First-principles data

DFT-PBEsol run on ordered FeIn₀.₂Al₀.₈ [P4/mmm, #123] finished: density of electronic states g(E) within roughly 0.2 eV on either side of the Fermi level = 1.143 states/eV per atom, spin polarization near EF = -62.28 %, largest atomic spin magnetic moment = 1.981 μ_B, orbital magnetic moment of the most magnetic element = 0.055 μ_B
DFT-PBEsol run on CsCl-type MnRh (remark: not the ground state; doubtful: the cell's symmetry or starting geometry may have kept it from a lower structure) finished: mass density = 9.860 g/cm3, average nearest-neighbour interatomic distance = 2.585 Å, unit-cell edge length a = 2.985 Å, average nearest-neighbor distance at the 12-coordinate Rh site = 2.718 Å; vs observed: a = 3.051 Å (diffraction)
MACE-MPA-0+D3(BJ) (machine-learned potential) run on BiCs₄O₅P [Cm, #8] finished: atomic volume = 26 Å³ per atom
DFT-PBEsol run on Co₂Sn₃ intermetallic [P4̄c2, #116], -1% biaxial strain in the (001) plane finished: unit-cell edge length a = 5.969 Å, lattice constant c = 9.720 Å, mass density = 9.092 g/cm3, average nearest-neighbour interatomic distance = 2.515 Å, minimum first-shell distance around Co = 2.509 Å, longest Co bond length in the first coordination shell = 2.650 Å
DFT-PBEsol run on Ag₂BaSe₄Si [I4̄2m, #121] finished: formation energy per atom = -0.8 eV/atom
HSE06+D3(BJ) run on MoS₅SeTa₂ [Cm, #8], +4.5% shear strain between [100] and [010] finished: density of electronic states g(E) within roughly 0.2 eV on either side of the Fermi level = 0.447 states/eV per atom, strain energy = 9.309 meV atom⁻¹, shear stress τ = 3.759 GPa
DFT (LDA) run on lead selenide (Pb₂Se₃) [R3̄m, #166] finished: atomic volume = 26 Å³ per atom
DFT (LDA) run on Nb4SnC3 [P63/mmc] (remark: doubtful: it includes the strain energy of another functional's geometry) finished: formation energy per atom = -0.6 eV/atom
hybrid DFT (HSE06) run on ordered SnSe₀.₇₅Te₀.₂₅, two-dimensional (2D) nanosheet, +2.25% biaxial strain in its plane finished: effective mass of electrons = 0.18 m_e
DFT (r2SCAN) run on lanthanum manganese germanide (LaMnGe) [P4/nmm, #129], +2% uniaxial strain along [001] (remark: doubtful: it relaxed to a cell whose proportions differ from the given one's by over 8%) finished: net magnetization = 1.3 Bohr magnetons per atom
PBEsol+DMFT run on Ca₂CrIO₃ [P4/nmm, #129] finished: long-time d-shell moment in the paramagnet (maximum over sites) = 2.882 μ_B, largest instantaneous d-shell moment m_inst = 3.031 μ_B
DFT-PBEsol run on RbLi3S2 [C2/m], +1.5% biaxial strain in the (100) plane finished: strain energy = 1.071 meV atom⁻¹, mean in-plane stress σ∥ (positive = tensile) = 0.696 GPa
TPSS run on calcium silver oxide (CaAgO₂) [P4/mmm, #123] finished: atomic volume = 13 Å³ per atom
LDA+SOC run on carbon disulphide [P4₂/mnm, #136], at 2 GPa (remark: doubtful) finished: orientationally averaged effective hole mass (harmonic average) = 0.745 m_e
DFT-PBEsol run on TiCo₃Pt₅ intermetallic [Imm2, #44] finished: atomic volume = 14 Å³ per atom
MACE-MPA-0 (machine-learned potential) run on Ni₂Cu₄SnBi₇ intermetallic [Pm, #6] (remark: without LO-TO splitting) finished: highest phonon wavenumber at q = 0 (without LO–TO splitting) = 152 cm^-1
HISS run on MoCoPt2 [Pmm2], spins up-down-up-down (remark: doubtful) finished: energy relative to the state initialized with parallel spins = -16.22 meV per Co atom
r2SCAN+D3(BJ) run on S₂Se₄W₃ [P3m1, #156] finished: atomic volume = 20 Å³ per atom
vdW-DF-C09 run on Pd₂Co₃In₃ intermetallic [P6̄2m, #189], on the lattice of Pd2Au3In3 (remark: doubtful) finished: density of electronic states g(E) within roughly 0.2 eV on either side of the Fermi level = 1.159 states/eV per atom
DFT (r2SCAN) run on Ge₃Pt₂Se₅ [R3̄m, #166], at 6 GPa finished: atomic volume = 19 Å³ per atom
MS1 run on sodium indium chloride (Na₃InCl₆) [R3, #146], at 3 GPa finished: theoretical VBM–CBM gap = 4.7 eV
DFT (r2SCAN) run on ordered Hf₂Te₀.₅S₀.₅ [P6̄m2, #187], P-6m2 order with 50% unlike pairs finished: mass density = 11.23 g/cm3, average nearest-neighbour interatomic distance = 2.767 Å, unit-cell edge length a = 6.958 Å, lattice constant c = 12.32 Å
OFR2 run on BaCoZnAl intermetallic [R3m, #160], +4.5% biaxial strain in the (11-20) plane finished: density of electronic states g(E) within roughly 0.2 eV on either side of the Fermi level = 0.829 states/eV per atom, avg. Fermi velocity vF = 3.064 10⁵ m/s
DFT (r2SCAN) run on MgTiCdGa intermetallic [Pmmm, #47], -1% biaxial strain in the (010) plane finished: unit-cell edge length a = 3.940 Å, b lattice parameter = 4.122 Å, lattice constant c = 4.309 Å, mass density = 6.034 g/cm3, average nearest-neighbour interatomic distance = 2.851 Å, minimum first-shell distance around Ti = 2.851 Å